rhombohedral BiI$_{3}$ (space group R$\bar{3}$, rhombohedral)
functional: revTPSS
remark: it relaxed far from the starting structure
a: 7.751 Å
lattice constant c: 26.176 Å
measured: a = 7.525, c = 20.703 Å (trigonal layered)

tetragonal TlSe
functional: revPBE
a: 8.463 Å
lattice constant c: 7.259 Å
measured: a = 8.02, c = 7 Å

antifluorite Li2S (space group Fm-3m)
functional: revPBE+D3
a: 5.499 Å
measured: a = 5.71 Å (fluorite, X-ray diffraction)

D03 Fe3Ga (space group Fm-3m)
functional: rev-vdW-DF2
a: 5.713 Å
measured: a = 5.812 Å